{"compound": "Zr2SbP", "space_group": "P63/mmc", "method": "DFT (r2SCAN)", "volume [A^3/atom]": 21.3}
{"compound": "fluorite-type NbH2", "space_group": "Fm-3m", "method": "r2SCAN+rVV10", "volume [A^3/atom]": 7.8, "measured": "volume = 7.92 Å³/atom (diffraction)"}
{"compound": "Sn4Br7Cl", "space_group": "Pm", "method": "r2SCAN+rVV10", "volume [A^3/atom]": 30.0}
{"compound": "Pb4NaRb3O6", "space_group": "R3", "method": "DFT (r2SCAN)", "volume [A^3/atom]": 22.7}
{"compound": "Na3AgS2", "space_group": "Ibam", "method": "hybrid DFT (HSE06)", "volume [A^3/atom]": 23.3, "measured": "volume = 23.06 Å³/atom (diffraction)"}
{"compound": "TcTiSi4", "space_group": "Cmmm", "method": "DFT (r2SCAN)", "volume [A^3/atom]": 13.2}
{"compound": "SrPoF4", "space_group": "I4/mcm", "method": "DFT (r2SCAN)", "volume [A^3/atom]": 17.2}
{"compound": "chalcopyrite-type NaPN2", "method": "DFT (r2SCAN)", "volume [A^3/atom]": 10.7, "measured": "volume = 10.78 Å³/atom (diffraction)"}
{"compound": "NaPH2", "space_group": "P21/m", "method": "r2SCAN+rVV10", "volume [A^3/atom]": 14.9}
{"compound": "KWO2N", "space_group": "C2/c", "method": "r2SCAN+rVV10", "volume [A^3/atom]": 17.9}
{"compound": "Cd8Au5O2", "space_group": "I4/mmm", "method": "DFT (r2SCAN)", "volume [A^3/atom]": 17.7}
{"compound": "CuTh2", "space_group": "I4/mcm", "method": "r2SCAN+rVV10", "volume [A^3/atom]": 25.0, "measured": "volume = 26.00 Å³/atom (diffraction)"}
{"compound": "AuLi2", "space_group": "P6/mmm", "method": "DFT (r2SCAN)", "volume [A^3/atom]": 14.8}
{"compound": "MS2-LiB", "method": "DFT (r2SCAN)", "volume [A^3/atom]": 11.4}
{"compound": "HgPt2Te", "space_group": "P-6m2", "method": "r2SCAN+rVV10", "volume [A^3/atom]": 20.5}
{"compound": "RhP3", "space_group": "R-3c", "method": "DFT (r2SCAN)", "volume [A^3/atom]": 16.4}
{"compound": "PtB", "space_group": "P63/mmc", "method": "DFT (r2SCAN)", "volume [A^3/atom]": 11.0, "measured": "volume = 9.91 Å³/atom (diffraction)"}
{"compound": "SnSrK", "space_group": "P63/mmc", "method": "r2SCAN+rVV10", "volume [A^3/atom]": 36.7}
{"compound": "MnSe", "space_group": "P63/mmc", "method": "r2SCAN+rVV10", "volume [A^3/atom]": 19.6, "measured": "MnSe (P63mc): volume = 24.70 Å³/atom (diffraction)"}
{"compound": "tetragonal Bi2Pd", "method": "r2SCAN+rVV10", "volume [A^3/atom]": 24.6, "measured": "volume = 24.46 Å³/atom (diffraction)"}
{"compound": "AuZn3LuSe5", "space_group": "P3m1", "method": "r2SCAN+rVV10", "volume [A^3/atom]": 23.4}
{"compound": "Pt3Sb", "space_group": "I4/mmm", "method": "DFT (r2SCAN)", "volume [A^3/atom]": 16.9}
{"compound": "TaIn2Se2", "space_group": "R3m", "method": "rev-vdW-DF2", "volume [A^3/atom]": 24.5}
{"compound": "Ru2VTa", "space_group": "Fm-3m", "method": "DFT (r2SCAN)", "volume [A^3/atom]": 14.8}
{"compound": "CdPbP2Se6", "space_group": "P-1", "method": "DFT (r2SCAN)", "volume [A^3/atom]": 27.7}
{"compound": "CeNiGe", "space_group": "F-43m", "method": "DFT (r2SCAN)", "volume [A^3/atom]": 19.8, "measured": "CeNiGe (Pnma): volume = 18.83 Å³/atom (diffraction)"}
{"compound": "Cu3K3Sb2", "space_group": "R-3m", "method": "DFT (r2SCAN)", "volume [A^3/atom]": 28.1}
{"compound": "SnRb2Cl6", "space_group": "Fm-3m", "method": "r2SCAN+rVV10", "volume [A^3/atom]": 27.9, "measured": "volume = 28.94 Å³/atom (diffraction)"}
{"compound": "Ti2CuAl", "space_group": "P4/mmm", "method": "hybrid DFT (HSE06)", "volume [A^3/atom]": 15.3}
{"compound": "BaInTeF", "space_group": "P4/nmm", "method": "r2SCAN+rVV10", "volume [A^3/atom]": 28.9}
{"compound": "TaTi2C3", "space_group": "P-3m1", "method": "DFT (r2SCAN)", "volume [A^3/atom]": 10.5}
{"compound": "Mg3Ca3Te2O12", "space_group": "R3", "method": "DFT (r2SCAN)", "volume [A^3/atom]": 11.6}